We ran HSE06, on the structure from B3LYP on rutile GeO<sub>2</sub> [P4<sub>2</sub>/mnm] and found that its electronic contribution to the relative permittivity at the HSE06 level is 3.92. Experiment gives GeO2 (P42/mnm) an electronic permittivity of 4.4 (along c). We ran r2SCAN+rVV10 on BiInSe<sub>2</sub> [P6<sub>3</sub>/mmc] and found that its magnetic moment is 0.00 μB per atom. We ran r²SCAN on Ti<sub>2</sub>V<sub>2</sub>W<sub>2</sub>Zn [P4/mmm] and found that its E<sub>f</sub> is -0.07 eV/atom. We ran HSE06, on the structure from r2SCAN+U, of the electrons alone, at long wavelengths on LaGdCuTiO6 [P-1] and found that its birefringence Δn is 0.072 and its refractive index (RI) is 2.211. We ran Boltzmann equation in the hybrid HSE06 on NiGeO3 [Pnma] (temperature: 300) (remark: without scattering by spins) and found that its average κ<sub>L</sub> at room temperature (HSE06, BTE) is 19.26 W/m-K, its HSE06 lattice thermal conductivity along the least conductive direction at room temperature is 8.75 W/m-K and its lattice thermal conductivity anisotropy κ<sub>max</sub>/κ<sub>min</sub> at room temperature (HSE06) is 3.6. When ReB2-type MnB<sub>2</sub> is calculated with revTPSS, the magnetic moment is 0.00 μB per atom. In experiments on MnB2 (AlB2 type, P6/mmm), the saturation moment per atom is 0.0833 μB (bulk magnetic measurements). We ran HSE06 on La<sub>3</sub>TeI<sub>7</sub> [P3m1] and found that its computed band gap is 3.07 eV. We ran r2SCAN with independent particles and r2SCANh's gap, at long wavelengths on Ti2PoO6 [Pbcn] (gap: own, wavelength: 589, thickness: 500) and found that its index of refraction n(λ → ∞) at the independent-particle level is 2.53 and its IPA birefringence Δn(0) in the static limit is 0.138.